| formula | symmetry | case | theory | remark | result | measured |
|---|---|---|---|---|---|---|
| cation-ordered orthorhombic ZnTiN₂ | - | - | DFT (r2SCAN) | - | bulk modulus 171 GPa | - |
| AlCr(BO₃)₂ | No. 148 | temperature: 300 | r²SCAN+U | without scattering by spins | lattice thermal conductivity in its best direction at 300 K by the Boltzmann equation in r2SCAN+U 43.05 W/(m K); mean lattice thermal conductivity with one isotope of each element at 300 K by the Boltzmann equation in r2SCAN+U 41.80 W/(m K); lattice thermal conductivity along a at 300 K by the Boltzmann equation in r2SCAN+U 43.05 W/(m K); lattice thermal conductivity along b at 300 K by the Boltzmann equation in r2SCAN+U 43.05 W/(m K); lattice thermal conductivity along c at 300 K by the Boltzmann equation in r2SCAN+U 37.07 W/(m K) | - |
| PdCrF5 | C2/c | - | harmonic phonons (r²SCAN+U, with PBEsol+U's Born charges) | - | lowest optical phonon at Γ (negative if imaginary) by r2SCAN+U -28 cm⁻¹; highest phonon at Γ without the LO shift by r2SCAN+U 594 cm⁻¹; lowest phonon among the waves that double the cell (negative if imaginary) by r2SCAN+U 15 cm⁻¹; most imaginary phonon (negative, or 0 if there is none) by r2SCAN+U -28 cm⁻¹; top of the phonon spectrum by r2SCAN+U 652 cm⁻¹ | - |
| Zr₆Al₅C₉ | No. 194 | - | r²SCAN+rVV10, from the optical spectrum | - | plasma energy of the free electrons 3.11 eV | - |
| ScCuGe | No. 189 | - | DFT (r2SCAN) | - | volume 16 Å³/atom | - |
| Y₃S₄ | No. 139 | spin-orbit: if heavy | phonons alone in r²SCAN, at 300 K | - | phonon-limited resistivity at 300 K 29.16 μΩ cm; mean free path of electrons at 300 K in r2SCAN, with any correction for spin-orbit coupling 9.3 nm | - |
| Li₆MoO₆ | No. 148 | - | DFT (r2SCAN) | - | change of the mean refractive index with pressure 6.18 10⁻³ per GPa; largest stress-optic coefficient 4.28 per TPa; largest acousto-optic figure of merit for longitudinal sound 2.05 10⁻¹⁵ s³/kg; largest Brillouin figure n⁷p²/ρv 152.4 10⁻⁹ m² s/kg | - |
| Ag₆GeO₄(SO₄) | No. 141 | - | r²SCAN+rVV10 | - | volume 14 Å³/atom | volume 14.42 Å³/atom (diffraction) |
| alpha-Y₂Si₂O₇ | - | - | hybrid DFT (HSE06) | - | calculated least direct gap 6.68 eV; calculated band gap with spin-orbit coupling 6.54 eV | - |
| Mo3Si4As4Se2S6 | Cm | - | r²SCAN, of the electrons alone, at long wavelengths | - | birefringence 1.068; refractive index 3.088 | - |
| ordered Ga₀.₅Al₀.₅F₃ | No. 155 | - | DD-r²SCANH with spin-orbit coupling | - | excess of the least direct gap over the band gap by DD-r2SCANH 0.00 eV | - |
| 3R-CuAlO₂ | - | temperature: 600, bands: hse06, doping: 21 | Boltzmann transport with scattering in proportion to the density of states (r²SCAN's bands fitted to HSE06's, with spin-orbit coupling) | - | Seebeck coefficient with 10²¹ electrons per cm³ at 600 K, with scattering in proportion to the density of states -4 μV/K; Seebeck coefficient with 10²¹ holes per cm³ at 600 K, with scattering in proportion to the density of states 287 μV/K | - |
| CaInSn | No. 194 | (10-14) facet | DFT-PBEsol | - | work function 4.0 eV | - |
| Na₃Li₃ZnO₄ | No. 186 | (11-20) facet | DFT (r2SCAN) | perhaps lowered by a distortion | surface energy 0.6 J/m2 | - |
| Al₂CS | No. 166 | temperature: 300 | r²SCAN+rVV10 | - | lattice thermal conductivity in its best direction at 300 K by the Boltzmann equation in r2SCAN 100.28 W/(m K); mean lattice thermal conductivity with one isotope of each element at 300 K by the Boltzmann equation in r2SCAN 69.11 W/(m K); share of the heat-carrying phonons' scattering that is by four-phonon collisions at 300 K by the Boltzmann equation in r2SCAN 3.5 %; free path beyond which half of the heat is carried at 300 K by the Boltzmann equation in r2SCAN 267.2 nm; lattice thermal conductivity along a at 300 K by the Boltzmann equation in r2SCAN 100.28 W/(m K); lattice thermal conductivity along b at 300 K by the Boltzmann equation in r2SCAN 100.28 W/(m K) | - |
| IrSi₃As₃ | No. 31 | - | DFT (r2SCAN) | - | bulk modulus 114 GPa | - |